Computed values

| Crystal | Space group | System | Method | Remark | Result | observed |
|---|---|---|---|---|---|---|
| AgNaCl<sub>2</sub> | P4/mmm, No. 123 | - | LDA | - | mean electronic relative permittivity 4.126; long-wavelength refractive index (mean over directions) 2.031; birefringence (extraordinary less ordinary index) 0.005 | - |
| MoWN<sub>2</sub> | P-3m1, No. 164 | +1.2% isotropic strain within the (0001) plane | PBEsol | - | strain normal to the (0001) plane -0.755 % | - |
| 6H-SiC | P63mc | +0.5% biaxial strain in the (0001) plane | HSE06@PBE | - | theoretical band gap 3.0 eV | unstrained SiC (6H, P63mc): band gap = 3.0 eV (indirect) |
| Pb<sub>5</sub>SnC<sub>4</sub>Ge<sub>2</sub> | P3m1, No. 156 | 0.5 GPa | PBEsol | - | density of states within about 0.4 eV of the Fermi level 0.240 states/eV per atom | - |
| Fe2Pt2Co3 | I4/mmm | - | MACE-MPA-0 (machine-learned potential) | - | volume 13 Å³ per atom | - |
| NaLiTa2O6 | R3 | - | PBE | - | elastic constant C13 62.61 GPa; elastic constant C33 221.1 GPa; elastic constant C44 64.58 GPa; Poisson's ratio (Hill average) 0.226; longitudinal speed of sound in a polycrystal 5.400 km/s; transverse speed of sound in a polycrystal 3.215 km/s | - |
| MoTa<sub>5</sub>C<sub>6</sub> | C2/m, No. 12 | - | revPBE | - | density of states within about 0.4 eV of the Fermi level 0.342 states/eV per atom | - |
| SnSi<sub>11</sub> | P-4m2, No. 115 | +1% isotropic strain within the (001) plane | PET-OMat-S (machine-learned potential) | - | energy relative to the unstrained cell 1.917 meV/atom; mean in-plane stress, positive in tension 1.391 GPa | - |
| Cd<sub>2</sub>STe | Cm, No. 8 | +3% isotropic strain within the (010) plane | r2SCAN | - | mean in-plane stress, positive in tension 2.282 GPa | - |
| NbIr<sub>2</sub>RhO<sub>8</sub> | Imm2, No. 44 | - | WC | - | density of states within about 0.4 eV of the Fermi level 0.346 states/eV per atom | - |
| ScYN<sub>2</sub> | P4/mmm, No. 123 | - | rSCAN | doubtful | mean electron mass 0.23 electron masses | - |
| Ga<sub>2</sub>TeSe | Cm, No. 8 | - | PBE+D3(BJ) | - | volume 27 Å³ per atom | - |
| Zn<sub>2</sub>MgO<sub>3</sub> | Cm, No. 8 | Cm-ordered, unlike-pair fraction 44% | r2SCAN+D4 | doubtful: it includes the strain energy of another functional's geometry | energy relative to the Cm order with 50% unlike pairs 7.150 meV/atom | - |
| CuAu-ordered Ga<sub>2</sub>PAs | P-4m2, No. 115 | +2% isotropic strain within the (100) plane | LDA | - | theoretical band gap 0.6 eV | unstrained GaP0.5As0.5 (alloy, F-43m): band gap = 2.05 eV |
| SbNi<sub>6</sub>PO<sub>12</sub> | F-43m, No. 216 | - | PBE+U | - | net moment 0.5 μB per atom | - |
| AlIn<sub>4</sub>Sb<sub>5</sub> | R3m, No. 160 | - | PET-MAD-S 1.6 (machine-learned potential) | without LO-TO splitting | top optical phonon 308 cm⁻¹ | - |
| 2H β-gallium(II) selenide | - | -1% isotropic strain within the (0001) plane | LDA | - | volume 23 Å³ per atom | unstrained GaSe (P63/mmc): volume = 24.13 Å³/atom (diffraction) |
| Sr2TiNbO6 | P4/mmm | +1.6% biaxial strain in the (100) plane | PBEsol | - | volume 13 Å³ per atom | - |
| SnZn<sub>2</sub>SiO<sub>6</sub> | R3, No. 146 | - | rigid-ion Morse (force field) | - | shear modulus (Hill average) 67.75 GPa; Young's modulus (Hill average) 177.9 GPa; elastic constant C11 325.5 GPa; elastic constant C12 140.5 GPa; elastic constant C13 67.74 GPa; elastic constant C33 255.7 GPa | - |
| PtIrAgCu | P3m1 | - | PBE | doubtful | Drude plasma energy (along c) 4.357 eV | - |
| SnPdNi<sub>2</sub> | Fm-3m, No. 225 | - | PET-OMat-S (machine-learned potential) | - | elastic constant C11 139.7 GPa; elastic constant C12 160.1 GPa; elastic constant C44 84.37 GPa | - |
| Ge<sub>3</sub>SiO<sub>8</sub> | Cmmm, No. 65 | +1.5% isotropic strain within the (100) plane | PBE0@PBE | - | theoretical band gap 4.1 eV | - |
| Hg<sub>3</sub>MgO<sub>4</sub> | Pm, No. 6 | - | SevenNet-0+D3(BJ) (machine-learned potential) | - | energy of formation -0.9 eV per atom | - |
| GaAlSb2 | P-4m2 | -1% biaxial strain in the (001) plane | PBE | - | strain normal to the (001) plane 0.893 % | - |